Relaxed structures from a DFT study of interstitial Ni in As2Se3 (P21/c)

They can include metastable forms and reference structures, such as a clean host or a free molecule. Learned potentials proposed many of the starting structures, and made any amorphous part.

A periodic cell (24 As, 1 Ni and 36 Se atoms, charge -1, net moment 1 μB), relaxed in DD-RSH-CAM with forces of up to 0.17 eV/Å left:
61
Lattice="0 9.9959 0 0.1042 0 12.0943 12.9675 0 0.0064" pbc="T T T"
As 8.182 6.771 0.179
As 4.007 6.859 0.178
As 12.39 6.976 0.16
Se 8.831 8.822 1.209
Se 4.604 8.907 1.25
Se 0.112 8.97 1.3
Se 6.206 2.176 1.444
Se 1.961 2.069 1.512
Se 10.525 2.08 1.499
Se 2.362 6.066 1.8
Se 6.66 5.979 1.883
Se 11.002 5.986 1.859
As 6.121 8.081 2.916
As 10.37 8.06 2.9
As 1.73 8.188 2.871
As 9.127 3.041 3.233
As 0.564 3.051 3.222
As 4.835 3.103 3.185
Se 4.293 0.975 4.147
Se 8.546 0.944 4.23
Se 12.878 0.96 4.214
Se 9.02 6.98 4.591
Se 0.41 7.057 4.564
Se 4.697 7.065 4.577
Se 2.086 3.789 4.93
Se 6.399 3.839 4.876
Se 10.708 3.805 4.887
As 2.78 1.716 5.888
As 6.997 1.791 5.92
As 11.371 1.773 5.936
As 1.753 8.233 6.214
As 6.123 8.174 6.195
As 10.398 8.165 6.211
Se 6.713 6.124 7.272
Se 11.071 6.13 7.253
Se 2.412 6.222 7.316
Se 4.142 2.774 7.555
Se 8.403 2.933 7.55
Se 12.802 2.878 7.558
Se 4.537 9.189 7.826
Se 8.876 8.986 7.905
Se 0.177 9.056 7.867
As 8.281 6.886 8.912
As 12.58 6.973 8.92
As 4.02 7.101 8.872
As 2.851 1.436 9.151
As 11.431 1.874 9.293
As 6.979 1.964 9.278
Se 6.385 4.085 10.242
Se 10.853 4.001 10.266
Se 2.224 4.077 10.357
Se 6.933 7.961 10.634
Se 11.111 8.004 10.568
Se 2.686 8.124 10.655
Se 4.385 1.146 10.887
Se 12.993 1.123 10.913
Se 8.564 1.24 10.949
Ni 1.591 6.064 11.48
As 0.692 3.238 11.931
As 4.793 3.307 11.915
As 9.278 3.27 11.953

A periodic cell (24 As, 1 Ni and 36 Se atoms, charge -2), relaxed in DD-RSH-CAM:
61
Lattice="0 9.9959 0 0.1042 0 12.0943 12.9675 0 0.0064" pbc="T T T"
As 3.903 6.736 0.107
As 12.502 6.688 0.092
As 8.353 6.801 0.149
Ni 11.137 3.643 0.419
Se 0.189 8.791 1.107
Se 4.586 8.774 1.123
Se 8.75 8.934 1.186
Se 6.186 2.101 1.442
Se 1.876 2.006 1.543
Se 10.848 1.716 1.685
Se 11.03 5.782 1.653
Se 6.78 5.935 1.805
Se 2.353 5.955 1.795
As 6.175 8.032 2.792
As 1.739 8.073 2.753
As 10.295 8.564 2.927
As 9.306 2.672 3.191
As 0.385 2.937 3.24
As 4.839 3.08 3.21
Se 4.226 0.981 4.199
Se 8.712 0.651 4.356
Se 13.001 0.844 4.364
Se 4.76 7.046 4.517
Se 0.354 7.09 4.493
Se 9.033 7.164 4.487
Se 1.998 3.812 4.847
Se 6.45 3.812 4.815
Se 10.712 3.7 4.887
As 2.701 1.804 5.902
As 7.049 1.77 5.913
As 11.43 1.722 5.981
As 1.778 8.222 6.109
As 10.342 8.309 6.14
As 6.157 8.196 6.152
Se 11.053 6.244 7.112
Se 6.767 6.147 7.202
Se 2.447 6.189 7.164
Se 4.068 2.986 7.547
Se 8.375 2.936 7.562
Se 12.799 2.968 7.553
Se 4.617 9.048 7.837
Se 0.279 9.058 7.824
Se 8.839 9.047 7.907
As 4.018 6.946 8.822
As 12.588 6.963 8.814
As 8.328 6.922 8.88
As 2.659 1.955 9.221
As 11.349 1.963 9.217
As 7.027 1.922 9.281
Se 6.183 4.021 10.115
Se 10.91 4.19 10.124
Se 2.029 4.026 10.281
Se 11.218 7.929 10.548
Se 2.634 7.914 10.562
Se 6.962 7.893 10.611
Se 12.895 1.044 10.798
Se 4.162 1.157 10.927
Se 8.664 1.442 10.977
As 9.134 3.665 11.728
As 4.836 3.214 11.927
As 0.583 3.023 11.957

A periodic cell (24 As, 1 Ni and 36 Se atoms, charge -2, net moment 2 μB), relaxed in DD-RSH-CAM with forces of up to 0.12 eV/Å left:
61
Lattice="0 9.9959 0 0.1042 0 12.0943 12.9675 0 0.0064" pbc="T T T"
As 12.54 6.664 0.071
As 3.923 6.756 0.116
As 8.329 6.87 0.165
Ni 11.063 3.59 0.475
Se 0.214 8.745 1.09
Se 4.588 8.794 1.142
Se 8.712 8.994 1.194
Se 6.204 2.179 1.399
Se 1.932 1.96 1.56
Se 11.092 5.76 1.665
Se 10.978 1.56 1.829
Se 2.391 5.934 1.805
Se 6.772 5.96 1.812
As 1.746 8.041 2.764
As 6.182 8.056 2.811
As 10.26 8.61 2.949
As 9.344 2.564 3.192
As 4.843 3.116 3.182
As 0.418 2.861 3.268
Se 4.257 0.995 4.148
Se 8.701 0.563 4.378
Se 0.105 0.79 4.432
Se 0.366 7.057 4.507
Se 4.761 7.056 4.528
Se 9.027 7.15 4.486
Se 6.471 3.84 4.773
Se 10.73 3.636 4.885
Se 2.008 3.792 4.873
As 2.744 1.776 5.88
As 7.038 1.786 5.863
As 11.454 1.677 6.005
As 1.785 8.198 6.124
As 10.327 8.313 6.134
As 6.159 8.2 6.159
Se 11.03 6.247 7.105
Se 2.459 6.166 7.178
Se 6.772 6.154 7.215
Se 4.107 2.959 7.529
Se 8.329 2.922 7.555
Se 12.807 2.981 7.553
Se 0.284 9.048 7.829
Se 4.617 9.054 7.843
Se 8.838 9.054 7.916
As 4.026 6.952 8.826
As 12.577 6.952 8.803
As 8.327 6.935 8.893
As 2.683 1.925 9.186
As 6.915 1.932 9.221
As 11.344 2.059 9.235
Se 6.023 4.021 10.027
Se 10.877 4.257 10.088
Se 2.073 4.012 10.229
Se 2.637 7.908 10.566
Se 6.953 7.925 10.611
Se 11.244 7.938 10.555
Se 4.149 1.132 10.932
Se 12.873 1.123 10.859
Se 8.567 1.574 10.964
As 8.938 3.798 11.615
As 4.776 3.221 11.9
As 0.702 3.064 11.974

A periodic cell (24 As, 1 Ni and 36 Se atoms, charge +4), relaxed in DD-RSH-CAM with forces of up to 0.11 eV/Å left:
61
Lattice="0 9.9959 0 0.1042 0 12.0943 12.9675 0 0.0064" pbc="T T T"
As 3.826 6.628 0.202
As 8.072 6.773 0.166
As 12.523 6.859 0.163
Se 4.476 8.71 1.187
Se 8.504 8.825 1.327
Se 0.313 8.896 1.281
Se 6.182 2.025 1.412
Se 10.576 2.033 1.434
Se 1.987 2.081 1.365
Se 6.535 5.827 1.819
Se 2.29 5.864 1.896
Se 10.988 6.112 1.857
As 6.024 7.897 2.875
As 10.241 8.152 2.883
As 1.835 7.95 2.977
As 0.411 2.908 3.187
As 4.809 2.931 3.224
As 9.233 3.044 3.18
Se 4.271 0.836 4.218
Se 12.886 0.805 4.199
Se 8.62 0.956 4.203
Se 0.32 7.04 4.608
Se 8.949 7.041 4.59
Se 4.622 7.011 4.661
Se 2.036 3.695 4.794
Se 6.446 3.785 4.755
Se 10.886 3.785 4.781
As 2.713 1.672 5.873
As 11.392 1.731 5.874
As 7.07 1.758 5.884
As 6.045 8.221 6.238
As 10.315 8.232 6.229
As 1.69 8.281 6.205
Se 6.557 6.152 7.304
Se 10.973 6.197 7.287
Se 2.364 6.256 7.295
Se 4.085 2.923 7.458
Se 8.441 2.931 7.52
Se 12.789 2.956 7.454
Se 8.774 9.01 7.922
Se 0.155 9.126 7.871
Se 4.505 9.149 7.873
As 8.191 6.908 8.925
As 12.567 7.024 8.869
As 4.001 7.056 8.884
As 2.579 2.011 9.104
As 7.119 1.836 9.217
As 11.387 2.022 9.206
Se 6.351 3.881 10.218
Se 2.152 4.101 10.19
Se 10.874 4.104 10.254
Se 6.803 7.928 10.636
Se 2.459 7.862 10.722
Se 11.205 7.979 10.667
Se 4.125 1.061 10.784
Se 8.772 1.163 10.848
Se 12.952 1.236 10.893
As 4.837 3.099 11.907
As 9.319 3.23 11.914
As 0.619 3.314 11.884
Ni 2.283 9.975 12.09

A periodic cell (24 As, 1 Ni and 36 Se atoms, charge +4, net moment 2 μB), relaxed in DD-RSH-CAM:
61
Lattice="0 9.9959 0 0.1042 0 12.0943 12.9675 0 0.0064" pbc="T T T"
As 3.809 6.595 0.193
As 8.046 6.76 0.168
As 12.476 6.824 0.181
Se 4.429 8.714 1.111
Se 0.244 8.846 1.315
Se 8.501 8.818 1.314
Se 6.189 2.042 1.405
Se 1.998 2.164 1.408
Se 10.586 2.044 1.461
Se 6.497 5.872 1.835
Se 2.278 5.835 1.9
Se 10.929 6.073 1.864
As 5.974 7.953 2.868
As 10.22 8.128 2.881
As 1.806 7.924 2.968
As 4.814 2.926 3.23
As 0.434 2.952 3.208
As 9.21 3.057 3.182
Se 4.271 0.819 4.201
Se 12.901 0.839 4.195
Se 8.623 0.957 4.184
Se 0.312 7.028 4.623
Se 8.929 7.053 4.61
Se 4.61 7.03 4.656
Se 2.094 3.716 4.791
Se 6.403 3.769 4.812
Se 10.84 3.801 4.809
As 2.738 1.676 5.868
As 7.072 1.732 5.875
As 11.377 1.73 5.866
As 6.04 8.241 6.229
As 10.323 8.243 6.229
As 1.688 8.276 6.208
Se 2.361 6.237 7.267
Se 6.598 6.169 7.273
Se 10.981 6.201 7.27
Se 4.111 2.928 7.45
Se 8.457 2.926 7.499
Se 12.794 2.932 7.454
Se 8.781 9.02 7.929
Se 0.164 9.109 7.89
Se 4.5 9.119 7.892
As 8.207 6.914 8.92
As 3.999 7.003 8.859
As 12.562 7.008 8.884
As 2.612 2.022 9.1
As 7.135 1.86 9.21
As 11.431 1.971 9.216
Se 6.407 3.918 10.211
Se 2.151 4.109 10.177
Se 10.908 4.057 10.253
Se 6.796 7.918 10.624
Se 2.456 7.79 10.674
Se 11.193 7.976 10.671
Se 4.179 1.103 10.754
Se 8.788 1.181 10.844
Se 12.984 1.234 10.975
As 4.87 3.14 11.885
As 9.347 3.241 11.932
As 0.624 3.355 11.891
Ni 2.268 9.974 12.092

A periodic cell (24 As, 1 Ni and 36 Se atoms, charge +2), relaxed in DD-RSH-CAM:
61
Lattice="0 9.9959 0 0.1042 0 12.0943 12.9675 0 0.0064" pbc="T T T"
As 12.562 6.836 0.137
As 3.872 6.678 0.191
As 8.156 6.736 0.181
Se 4.537 8.761 1.146
Se 8.764 8.8 1.19
Se 0.323 8.877 1.271
Se 1.91 2.067 1.369
Se 10.502 2.064 1.446
Se 6.142 1.996 1.462
Se 2.366 5.884 1.9
Se 6.608 5.93 1.872
Se 11.084 6.064 1.87
As 6.078 8.029 2.894
As 10.332 8.121 2.875
As 1.891 7.973 2.959
As 0.335 2.933 3.222
As 4.768 3.009 3.195
As 9.174 3.086 3.188
Se 12.838 0.813 4.208
Se 4.159 0.909 4.173
Se 8.59 0.988 4.182
Se 4.657 7.029 4.586
Se 9.01 7.038 4.578
Se 0.411 7.056 4.612
Se 1.923 3.749 4.826
Se 10.866 3.789 4.786
Se 6.319 3.774 4.861
As 2.62 1.707 5.853
As 7.025 1.739 5.867
As 11.341 1.727 5.897
As 6.043 8.241 6.194
As 10.361 8.226 6.224
As 1.799 8.254 6.231
Se 11.06 6.188 7.229
Se 2.498 6.212 7.257
Se 6.522 6.179 7.301
Se 4.008 2.903 7.471
Se 8.372 2.928 7.514
Se 12.727 2.934 7.508
Se 8.8 8.983 7.911
Se 0.258 9.051 7.91
Se 4.546 9.149 7.886
As 8.213 6.884 8.901
As 4.083 7.027 8.864
As 12.615 6.951 8.892
As 2.527 1.986 9.125
As 7.05 1.841 9.217
As 11.303 1.934 9.196
Se 6.293 3.898 10.217
Se 10.78 4.035 10.22
Se 2.056 4.075 10.185
Se 6.883 7.905 10.643
Se 11.244 7.965 10.627
Se 2.504 7.89 10.715
Se 4.092 1.076 10.815
Se 8.62 1.169 10.903
Se 12.847 1.2 10.941
As 9.229 3.234 11.909
As 0.545 3.281 11.892
As 4.819 3.121 11.952
Ni 2.26 9.974 12.093

A periodic cell (24 As, 1 Ni and 36 Se atoms, charge +2, net moment 2 μB), relaxed in DD-RSH-CAM:
61
Lattice="0 9.9959 0 0.1042 0 12.0943 12.9675 0 0.0064" pbc="T T T"
As 3.845 6.646 0.167
As 8.128 6.747 0.169
As 12.523 6.795 0.159
Se 4.449 8.765 1.084
Se 8.754 8.802 1.183
Se 0.265 8.819 1.304
Se 1.933 2.15 1.437
Se 6.145 2.009 1.452
Se 10.511 2.051 1.47
Se 2.352 5.863 1.897
Se 6.551 5.986 1.861
Se 11.027 6.024 1.878
As 6.006 8.076 2.877
As 10.312 8.099 2.869
As 1.846 7.943 2.964
As 0.359 2.976 3.229
As 4.78 3.024 3.196
As 9.159 3.072 3.197
Se 12.845 0.845 4.193
Se 4.17 0.92 4.165
Se 8.571 0.967 4.176
Se 0.387 7.029 4.632
Se 4.651 7.046 4.588
Se 8.971 7.048 4.575
Se 1.937 3.771 4.849
Se 10.801 3.787 4.831
Se 6.34 3.781 4.86
As 2.635 1.721 5.848
As 7.036 1.743 5.874
As 11.337 1.715 5.889
As 1.782 8.238 6.236
As 6.049 8.25 6.201
As 10.349 8.222 6.216
Se 2.481 6.189 7.234
Se 11.042 6.183 7.23
Se 6.586 6.178 7.259
Se 4.028 2.932 7.452
Se 8.413 2.917 7.515
Se 12.736 2.916 7.503
Se 0.249 9.041 7.92
Se 8.815 8.998 7.914
Se 4.538 9.115 7.897
As 8.226 6.895 8.894
As 12.603 6.937 8.894
As 4.058 6.985 8.855
As 2.572 2.017 9.121
As 7.071 1.865 9.221
As 11.378 1.888 9.214
Se 6.356 3.939 10.213
Se 10.835 3.978 10.23
Se 2.063 4.097 10.187
Se 2.484 7.809 10.648
Se 6.873 7.915 10.621
Se 11.239 7.953 10.638
Se 4.153 1.141 10.781
Se 8.63 1.164 10.907
Se 12.935 1.196 11.007
As 4.86 3.166 11.931
As 9.256 3.219 11.921
As 0.574 3.314 11.919
Ni 2.262 9.977 12.089

A periodic cell (24 As and 36 Se atoms), relaxed in DD-RSH-CAM with forces of up to 0.13 eV/Å left:
60
Lattice="0 9.9959 0 0.1042 0 12.0943 12.9675 0 0.0064" pbc="T T T"
As 3.798 6.758 0.166
As 8.109 6.781 0.163
As 12.428 6.782 0.173
Se 0.145 8.825 1.182
Se 4.45 8.804 1.188
Se 8.737 8.834 1.191
Se 1.853 2.066 1.491
Se 6.17 2.061 1.487
Se 10.508 2.079 1.49
Se 2.273 5.954 1.869
Se 6.601 5.955 1.872
Se 10.889 6.009 1.874
As 1.695 8.059 2.859
As 6.011 8.055 2.861
As 10.31 8.12 2.866
As 0.47 3.072 3.211
As 4.793 3.055 3.216
As 9.11 3.061 3.214
Se 4.193 0.954 4.202
Se 8.556 0.957 4.216
Se 12.832 0.975 4.208
Se 4.632 7.046 4.587
Se 0.299 7.071 4.58
Se 8.944 7.106 4.593
Se 2.027 3.817 4.885
Se 6.356 3.802 4.887
Se 10.666 3.831 4.881
As 2.683 1.771 5.91
As 7.014 1.758 5.908
As 11.331 1.797 5.923
As 1.696 8.233 6.205
As 6.01 8.234 6.207
As 10.336 8.274 6.218
Se 2.345 6.189 7.236
Se 6.694 6.198 7.232
Se 10.99 6.223 7.237
Se 4.073 2.941 7.536
Se 8.385 2.947 7.535
Se 12.721 2.975 7.544
Se 4.497 9.041 7.915
Se 0.19 9.061 7.913
Se 8.815 9.072 7.923
As 3.911 6.937 8.902
As 8.235 6.965 8.911
As 12.552 6.963 8.912
As 2.686 1.948 9.261
As 7.004 1.942 9.26
As 11.339 1.971 9.266
Se 6.42 4.048 10.255
Se 2.108 4.052 10.251
Se 10.75 4.073 10.26
Se 2.528 7.934 10.627
Se 6.832 7.952 10.626
Se 11.167 7.972 10.634
Se 4.24 1.19 10.936
Se 8.569 1.214 10.931
Se 12.894 1.211 10.937
As 4.891 3.238 11.956
As 0.583 3.253 11.961
As 9.231 3.266 11.965
